Computed values

Rb2MgSnTe4 [#121], temperature: 300 by HSE06 hybrid DFT -> κL along the highest-κL direction (BTE, HSE06, 300 K) 1.36 W/(m K), κL,avg (300 K, isotopically pure, BTE, HSE06) 0.77 W/(m K), 4ph share of the total scattering rate of heat-carrying phonons at 300 K (HSE06 phonon BTE) 15.9 %, κ-weighted median phonon MFP (HSE06, BTE, 300 K) 8.9 nm, aa component of the lattice thermal conductivity tensor at 300 K (phonon Boltzmann equation, DFT-HSE06) 0.46 W/(m K), lattice contribution to the thermal conductivity along b at 300 K (Boltzmann transport, HSE06 hybrid functional) 0.46 W/(m K)
protoenstatite (magnesium metasilicate) by HSE06 hybrid DFT -> κL along the highest-κL direction (BTE, HSE06, 300 K) 7.52 W/(m K)
monoclinic GaAlO3, temperature: 300 by HSE06 hybrid DFT -> κL along the highest-κL direction (BTE, HSE06, 300 K) 34.73 W/(m K), κL,avg (300 K, isotopically pure, BTE, HSE06) 26.03 W/(m K), 4ph share of the total scattering rate of heat-carrying phonons at 300 K (HSE06 phonon BTE) 3.4 %, κ-weighted median phonon MFP (HSE06, BTE, 300 K) 71.7 nm, aa component of the lattice thermal conductivity tensor at 300 K (phonon Boltzmann equation, DFT-HSE06) 19.40 W/(m K), lattice contribution to the thermal conductivity along b at 300 K (Boltzmann transport, HSE06 hybrid functional) 34.73 W/(m K)
Cs4FeRuO6 [C2], temperature: 300 by HSE06 hybrid DFT (remark: without scattering by spins) -> κL along the highest-κL direction (BTE, HSE06, 300 K) 0.91 W/(m K), κL,avg (300 K, isotopically pure, BTE, HSE06) 0.60 W/(m K), aa component of the lattice thermal conductivity tensor at 300 K (phonon Boltzmann equation, DFT-HSE06) 0.50 W/(m K), lattice contribution to the thermal conductivity along b at 300 K (Boltzmann transport, HSE06 hybrid functional) 0.41 W/(m K), c-axis lattice thermal conductivity at 300 K from the Boltzmann transport equation with HSE06 0.91 W/(m K)
ZnAlSbTe [R3m], temperature: 300 by HSE06 hybrid DFT -> κL along the highest-κL direction (BTE, HSE06, 300 K) 15.83 W/(m K), κL,avg (300 K, isotopically pure, BTE, HSE06) 15.92 W/(m K), 4ph share of the total scattering rate of heat-carrying phonons at 300 K (HSE06 phonon BTE) 15.7 %, κ-weighted median phonon MFP (HSE06, BTE, 300 K) 91.7 nm, aa component of the lattice thermal conductivity tensor at 300 K (phonon Boltzmann equation, DFT-HSE06) 15.83 W/(m K), lattice contribution to the thermal conductivity along b at 300 K (Boltzmann transport, HSE06 hybrid functional) 15.83 W/(m K)
BaFe3PtSb12 [R-3], temperature: 300, grain: 50 by HSE06 hybrid DFT -> κL along the highest-κL direction (BTE, HSE06, 300 K) 8.38 W/(m K), κL,avg (300 K, isotopically pure, BTE, HSE06) 8.34 W/(m K), 4ph share of the total scattering rate of heat-carrying phonons at 300 K (HSE06 phonon BTE) 3.6 %, κ-weighted median phonon MFP (HSE06, BTE, 300 K) 115.3 nm, aa component of the lattice thermal conductivity tensor at 300 K (phonon Boltzmann equation, DFT-HSE06) 8.21 W/(m K), lattice contribution to the thermal conductivity along b at 300 K (Boltzmann transport, HSE06 hybrid functional) 8.21 W/(m K)
B6P [R-3m], temperature: 300, grain: 20 by HSE06 hybrid DFT -> κL along the highest-κL direction (BTE, HSE06, 300 K) 229.04 W/(m K), κL,avg (300 K, isotopically pure, BTE, HSE06) 251.19 W/(m K), 4ph share of the total scattering rate of heat-carrying phonons at 300 K (HSE06 phonon BTE) 0.9 %, κ-weighted median phonon MFP (HSE06, BTE, 300 K) 601.8 nm, aa component of the lattice thermal conductivity tensor at 300 K (phonon Boltzmann equation, DFT-HSE06) 229.04 W/(m K), lattice contribution to the thermal conductivity along b at 300 K (Boltzmann transport, HSE06 hybrid functional) 229.04 W/(m K); vs measured: thermal conductivity = 38 W/(m K) (boron carbide type, polycrystal, 300 K)
Lu7BiMo4O24 [#3], temperature: 300 by HSE06 hybrid DFT -> κL along the highest-κL direction (BTE, HSE06, 300 K) 1.48 W/(m K), κL,avg (300 K, isotopically pure, BTE, HSE06) 1.39 W/(m K), 4ph share of the total scattering rate of heat-carrying phonons at 300 K (HSE06 phonon BTE) 14.2 %, κ-weighted median phonon MFP (HSE06, BTE, 300 K) 7.0 nm, aa component of the lattice thermal conductivity tensor at 300 K (phonon Boltzmann equation, DFT-HSE06) 1.35 W/(m K), lattice contribution to the thermal conductivity along b at 300 K (Boltzmann transport, HSE06 hybrid functional) 1.47 W/(m K)
ZnGa4As4S [#160] by HSE06 hybrid DFT -> κL along the highest-κL direction (BTE, HSE06, 300 K) 22.03 W/(m K)
LiMgCr(PO4)2 [#8], temperature: 300 by HSE06 hybrid DFT (remark: without scattering by spins) -> κL along the highest-κL direction (BTE, HSE06, 300 K) 9.40 W/(m K), κL,avg (300 K, isotopically pure, BTE, HSE06) 7.85 W/(m K), aa component of the lattice thermal conductivity tensor at 300 K (phonon Boltzmann equation, DFT-HSE06) 8.90 W/(m K), lattice contribution to the thermal conductivity along b at 300 K (Boltzmann transport, HSE06 hybrid functional) 9.40 W/(m K), c-axis lattice thermal conductivity at 300 K from the Boltzmann transport equation with HSE06 5.12 W/(m K)
CuAu-I ordered InGaAs2 [#115], temperature: 300 by HSE06 hybrid DFT -> κL along the highest-κL direction (BTE, HSE06, 300 K) 23.32 W/(m K), κL,avg (300 K, isotopically pure, BTE, HSE06) 22.29 W/(m K), 4ph share of the total scattering rate of heat-carrying phonons at 300 K (HSE06 phonon BTE) 11.0 %, κ-weighted median phonon MFP (HSE06, BTE, 300 K) 240.6 nm, aa component of the lattice thermal conductivity tensor at 300 K (phonon Boltzmann equation, DFT-HSE06) 23.32 W/(m K), lattice contribution to the thermal conductivity along b at 300 K (Boltzmann transport, HSE06 hybrid functional) 23.32 W/(m K); vs measured: In0.5Ga0.5As (alloy, F-43m): thermal conductivity = 0.05 W/(cm K) (polycrystal, lattice part, minimum of the alloy series)
calcite-type iron(III) borate [#167], temperature: 300 by HSE06 hybrid DFT (remark: without scattering by spins) -> κL along the highest-κL direction (BTE, HSE06, 300 K) 14.95 W/(m K), κL,avg (300 K, isotopically pure, BTE, HSE06) 14.82 W/(m K), aa component of the lattice thermal conductivity tensor at 300 K (phonon Boltzmann equation, DFT-HSE06) 14.95 W/(m K), lattice contribution to the thermal conductivity along b at 300 K (Boltzmann transport, HSE06 hybrid functional) 14.95 W/(m K), c-axis lattice thermal conductivity at 300 K from the Boltzmann transport equation with HSE06 13.90 W/(m K)
AlV3O6F2 [#51], temperature: 300 by HSE06 hybrid DFT (remark: without scattering by spins) -> κL along the highest-κL direction (BTE, HSE06, 300 K) 31.62 W/(m K), κL,avg (300 K, isotopically pure, BTE, HSE06) 18.60 W/(m K), aa component of the lattice thermal conductivity tensor at 300 K (phonon Boltzmann equation, DFT-HSE06) 20.52 W/(m K), lattice contribution to the thermal conductivity along b at 300 K (Boltzmann transport, HSE06 hybrid functional) 31.62 W/(m K), c-axis lattice thermal conductivity at 300 K from the Boltzmann transport equation with HSE06 3.51 W/(m K)
MgHgS2 [P-4m2] by HSE06 hybrid DFT -> κL along the highest-κL direction (BTE, HSE06, 300 K) 4.15 W/(m K), fraction of bulk lattice thermal conductivity retained at a grain size of 50 nm at 300 K (HSE06) 63 %
Mg6SiO8 [#225], temperature: 300 by HSE06 hybrid DFT -> κL along the highest-κL direction (BTE, HSE06, 300 K) 16.09 W/(m K), κL,avg (300 K, isotopically pure, BTE, HSE06) 16.59 W/(m K), 4ph share of the total scattering rate of heat-carrying phonons at 300 K (HSE06 phonon BTE) 3.4 %, κ-weighted median phonon MFP (HSE06, BTE, 300 K) 39.8 nm, aa component of the lattice thermal conductivity tensor at 300 K (phonon Boltzmann equation, DFT-HSE06) 16.09 W/(m K), lattice contribution to the thermal conductivity along b at 300 K (Boltzmann transport, HSE06 hybrid functional) 16.09 W/(m K)
InMoO3 [R3c], temperature: 300 by HSE06 hybrid DFT (remark: without scattering by spins) -> κL along the highest-κL direction (BTE, HSE06, 300 K) 16.63 W/(m K), κL,avg (300 K, isotopically pure, BTE, HSE06) 16.72 W/(m K), aa component of the lattice thermal conductivity tensor at 300 K (phonon Boltzmann equation, DFT-HSE06) 16.63 W/(m K), lattice contribution to the thermal conductivity along b at 300 K (Boltzmann transport, HSE06 hybrid functional) 16.63 W/(m K), c-axis lattice thermal conductivity at 300 K from the Boltzmann transport equation with HSE06 16.21 W/(m K)
ZnGa2GeN4 [I-42m], temperature: 300 by HSE06 hybrid DFT -> κL along the highest-κL direction (BTE, HSE06, 300 K) 89.98 W/(m K), κL,avg (300 K, isotopically pure, BTE, HSE06) 97.58 W/(m K), 4ph share of the total scattering rate of heat-carrying phonons at 300 K (HSE06 phonon BTE) 3.0 %, κ-weighted median phonon MFP (HSE06, BTE, 300 K) 331.1 nm, aa component of the lattice thermal conductivity tensor at 300 K (phonon Boltzmann equation, DFT-HSE06) 86.54 W/(m K), lattice contribution to the thermal conductivity along b at 300 K (Boltzmann transport, HSE06 hybrid functional) 86.54 W/(m K)
Be2Zn7As6 [#4], temperature: 300 by HSE06 hybrid DFT -> κL along the highest-κL direction (BTE, HSE06, 300 K) 2.14 W/(m K), κL,avg (300 K, isotopically pure, BTE, HSE06) 2.13 W/(m K), 4ph share of the total scattering rate of heat-carrying phonons at 300 K (HSE06 phonon BTE) 6.2 %, κ-weighted median phonon MFP (HSE06, BTE, 300 K) 61.7 nm, aa component of the lattice thermal conductivity tensor at 300 K (phonon Boltzmann equation, DFT-HSE06) 2.12 W/(m K), lattice contribution to the thermal conductivity along b at 300 K (Boltzmann transport, HSE06 hybrid functional) 2.13 W/(m K)
rhombohedral LaAlO3 [R-3c], temperature: 300, grain: 20 by HSE06 hybrid DFT -> κL along the highest-κL direction (BTE, HSE06, 300 K) 10.60 W/(m K), κL,avg (300 K, isotopically pure, BTE, HSE06) 9.10 W/(m K), 4ph share of the total scattering rate of heat-carrying phonons at 300 K (HSE06 phonon BTE) 10.1 %, κ-weighted median phonon MFP (HSE06, BTE, 300 K) 3.9 nm, aa component of the lattice thermal conductivity tensor at 300 K (phonon Boltzmann equation, DFT-HSE06) 8.33 W/(m K), lattice contribution to the thermal conductivity along b at 300 K (Boltzmann transport, HSE06 hybrid functional) 8.33 W/(m K); vs measured: thermal conductivity = 9 W/(m K) (295 K)
TmCuO2 [#166], temperature: 300 by HSE06 hybrid DFT -> κL along the highest-κL direction (BTE, HSE06, 300 K) 35.89 W/(m K), κL,avg (300 K, isotopically pure, BTE, HSE06) 28.22 W/(m K), 4ph share of the total scattering rate of heat-carrying phonons at 300 K (HSE06 phonon BTE) 8.5 %, κ-weighted median phonon MFP (HSE06, BTE, 300 K) 222.6 nm, aa component of the lattice thermal conductivity tensor at 300 K (phonon Boltzmann equation, DFT-HSE06) 23.88 W/(m K), lattice contribution to the thermal conductivity along b at 300 K (Boltzmann transport, HSE06 hybrid functional) 23.88 W/(m K)
BaMgO2 [#152] by HSE06 hybrid DFT -> κL along the highest-κL direction (BTE, HSE06, 300 K) 4.03 W/(m K)
PtGeSe [Pca21] by HSE06 hybrid DFT -> κL along the highest-κL direction (BTE, HSE06, 300 K) 20.29 W/(m K)
Si2AsP [#187], temperature: 300 by HSE06+D3 -> κL along the highest-κL direction (BTE, HSE06, 300 K) 86.78 W/(m K), κL,avg (300 K, isotopically pure, BTE, HSE06) 60.19 W/(m K), 4ph share of the total scattering rate of heat-carrying phonons at 300 K (HSE06 phonon BTE) 10.0 %, κ-weighted median phonon MFP (HSE06, BTE, 300 K) 167.8 nm, aa component of the lattice thermal conductivity tensor at 300 K (phonon Boltzmann equation, DFT-HSE06) 86.78 W/(m K), lattice contribution to the thermal conductivity along b at 300 K (Boltzmann transport, HSE06 hybrid functional) 86.78 W/(m K)
K2ZnV2O7 [P-421m], temperature: 300 by HSE06 hybrid DFT -> κL along the highest-κL direction (BTE, HSE06, 300 K) 1.11 W/(m K), κL,avg (300 K, isotopically pure, BTE, HSE06) 0.94 W/(m K), 4ph share of the total scattering rate of heat-carrying phonons at 300 K (HSE06 phonon BTE) 27.4 %, κ-weighted median phonon MFP (HSE06, BTE, 300 K) 7.7 nm, aa component of the lattice thermal conductivity tensor at 300 K (phonon Boltzmann equation, DFT-HSE06) 1.11 W/(m K), lattice contribution to the thermal conductivity along b at 300 K (Boltzmann transport, HSE06 hybrid functional) 1.11 W/(m K)
LiAlGeSi6As2 [#156] by HSE06 hybrid DFT -> κL along the highest-κL direction (BTE, HSE06, 300 K) 36.49 W/(m K)
TlBaPrSc2Se2S4 [#9], temperature: 300 by HSE06 hybrid DFT -> κL along the highest-κL direction (BTE, HSE06, 300 K) 0.74 W/(m K), κL,avg (300 K, isotopically pure, BTE, HSE06) 0.53 W/(m K), 4ph share of the total scattering rate of heat-carrying phonons at 300 K (HSE06 phonon BTE) 13.7 %, κ-weighted median phonon MFP (HSE06, BTE, 300 K) 7.2 nm, aa component of the lattice thermal conductivity tensor at 300 K (phonon Boltzmann equation, DFT-HSE06) 0.60 W/(m K), lattice contribution to the thermal conductivity along b at 300 K (Boltzmann transport, HSE06 hybrid functional) 0.41 W/(m K)
yttrium cyanamide (Y2(CN2)3) [#12] by HSE06 hybrid DFT -> κL along the highest-κL direction (BTE, HSE06, 300 K) 12.45 W/(m K)
PdPtS2 [#47], temperature: 300 by HSE06 hybrid DFT -> κL along the highest-κL direction (BTE, HSE06, 300 K) 88.75 W/(m K), κL,avg (300 K, isotopically pure, BTE, HSE06) 73.45 W/(m K), 4ph share of the total scattering rate of heat-carrying phonons at 300 K (HSE06 phonon BTE) 7.0 %, κ-weighted median phonon MFP (HSE06, BTE, 300 K) 179.9 nm, aa component of the lattice thermal conductivity tensor at 300 K (phonon Boltzmann equation, DFT-HSE06) 88.75 W/(m K), lattice contribution to the thermal conductivity along b at 300 K (Boltzmann transport, HSE06 hybrid functional) 55.35 W/(m K)
h-magnesium monoxide, temperature: 300, grain: 1 by HSE06 hybrid DFT -> κL along the highest-κL direction (BTE, HSE06, 300 K) 121.82 W/(m K), κL,avg (300 K, isotopically pure, BTE, HSE06) 83.98 W/(m K), 4ph share of the total scattering rate of heat-carrying phonons at 300 K (HSE06 phonon BTE) 5.0 %, κ-weighted median phonon MFP (HSE06, BTE, 300 K) 85.8 nm, aa component of the lattice thermal conductivity tensor at 300 K (phonon Boltzmann equation, DFT-HSE06) 56.09 W/(m K), lattice contribution to the thermal conductivity along b at 300 K (Boltzmann transport, HSE06 hybrid functional) 56.09 W/(m K); vs measured: MgO (Fm-3m): thermal conductivity = 60 W/(m K) (295 K)
Ni(ClO3)2 [P21], temperature: 300 by HSE06 hybrid DFT (remark: without scattering by spins) -> κL along the highest-κL direction (BTE, HSE06, 300 K) 1.19 W/(m K), κL,avg (300 K, isotopically pure, BTE, HSE06) 0.94 W/(m K), aa component of the lattice thermal conductivity tensor at 300 K (phonon Boltzmann equation, DFT-HSE06) 1.11 W/(m K), lattice contribution to the thermal conductivity along b at 300 K (Boltzmann transport, HSE06 hybrid functional) 0.57 W/(m K), c-axis lattice thermal conductivity at 300 K from the Boltzmann transport equation with HSE06 1.14 W/(m K)
MgBeS2 [Pca21] by HSE06 hybrid DFT -> κL along the highest-κL direction (BTE, HSE06, 300 K) 18.58 W/(m K)
HoNbO3 [#46], temperature: 300 by HSE06 hybrid DFT -> κL along the highest-κL direction (BTE, HSE06, 300 K) 32.88 W/(m K), κL,avg (300 K, isotopically pure, BTE, HSE06) 22.86 W/(m K), 4ph share of the total scattering rate of heat-carrying phonons at 300 K (HSE06 phonon BTE) 4.5 %, κ-weighted median phonon MFP (HSE06, BTE, 300 K) 39.7 nm, aa component of the lattice thermal conductivity tensor at 300 K (phonon Boltzmann equation, DFT-HSE06) 32.88 W/(m K), lattice contribution to the thermal conductivity along b at 300 K (Boltzmann transport, HSE06 hybrid functional) 7.18 W/(m K)